Fe2MoTi (P4/mmm, No. 123); DFT (LDA); net moment 0.40 μB per atom
FeNi (P-6m2, No. 187); DFT (PBEsol); net moment 1.54 μB per atom [experiment: Fe0.5Ni0.5 (alloy, Fm-3m): saturation moment per atom = 1.65 μB (magnetisation)]
CuO, (101) film, about 8 Å thick, with Se for the outermost O; AM05; net moment 0.04 μB per atom
NiTiO2Br2 (Pmm2), sheet, 2 layers; rev-vdW-DF2; net moment 0.33 μB per atom
Fe2Si (P-3m1), (10-10) surface, 10.2 Å film; DFT (PBE); net moment 1.03 μB per atom
Bi3Fe3S8 (R-3m, No. 166); PW91; net moment 0.90 μB per atom
CCrN2Nb2 (Imm2, No. 44), (0 1 0) slab, d_slab = 8.6 Å; DFT (r2SCAN); net moment 0.51 μB per atom
Co2Mn3Ni7 (P2/m, No. 10); DFT (r2SCAN); net moment 1.62 μB per atom
FeNi3, thin (111)-oriented layer, thickness ≈ 10 Å, Co substituted for the outermost Ni; revPBE; net moment 1.54 μB per atom
ErTlSeTe (R3m), (11-20) surface, 4.3 Å film; DFT (PBE); net moment 0.73 μB per atom
Se2V (P-3m1, No. 164), 2D form, 1-layer-thick film; DFT (PBE) (remark: doubtful); net moment 0.16 μB per atom
AgCo2Cu (P4mm, No. 99), (1 1 0) slab, d_slab = 7.6 Å; DFT (PBE); net moment 0.85 μB per atom
CoFe2Ni5Pt8 (I-42m, No. 121); DFT (PBE); net moment 0.81 μB per atom
KMnP (P4/nmm, No. 129); DFT (PBE) (remark: not the ground state); net moment 0.58 μB per atom
AlMn2Zn (P4/mmm, No. 123), (1 1 0) slab, d_slab = 7.7 Å; DFT (PBE); net moment 1.34 μB per atom
Cl4MnNa2 (Pbam, No. 55), (0 1 0) slab, d_slab = 12.0 Å; DFT (PBE); net moment 0.71 μB per atom